DFT results

| crystal | space group | functional | V/N [Å³ per atom] | experiment |
|---|---|---|---|---|
| La2NiGeP | No. 194 | DFT-PBEsol | 23 | - |
| W3NiP4 | No. 160 | DFT (r2SCAN) | 14 | - |
| KAgBi2S4 | No. 12 | DFT (r2SCAN) | 26 | - |
| Li2HgBr4 | No. 111 | DFT-PBEsol | 28 | - |
| TiMoSn | Cmcm | DFT (r2SCAN) | 18 | - |
| CaRhN | P42/mmc | DFT (r2SCAN) | 16 | - |
| ScHBrCl | Cmc21 | HSE06+D3 | 17 | - |
| IrBe2 | No. 139 | DFT-PBEsol | 10 | - |
| K2LiCaAu | P4/nmm | DFT (r2SCAN) | 41 | - |
| InGeI5 | No. 85 | r2SCAN+rVV10 | 40 | - |
| LaTaO4 | Pbcm | r2SCAN+rVV10 | 14 | LaTaO4 (Cmc21): volume 13.70 Å³/atom (diffraction) |
| Cs3Sn2H4F7 | No. 12 | r2SCAN+rVV10 | 23 | - |